Simulation summary

formula & space group & theory & result & lab value \\
\hline
ilmenite AgSbO3 & R-3 & PET-OMAD-S (machine-learned potential) & cell volume per atom 13.7 Å³ per atom & AgSbO3 (Fd-3m): volume 13.44 Å³/atom (298 K, diffraction) \\
Al₂GaSb₃ & P3m1 & DFT (LDA) & bulk modulus B 56 GPa & - \\
Mg2TeS & P-4m2 & DFT-PBE & computed band gap 1.66 eV & - \\
Zr₂HfSiO₈ & Pmm2 & DFT-PBEsol & mass per unit volume 6.801 g/cc; average distance from each atom to its closest neighbor 1.983 Å; a 3.460 Å; b lattice parameter 3.477 Å; lattice parameter c 10.49 Å; mean bond length between the Si site and its 4 nearest neighbours 1.910 Å & - \\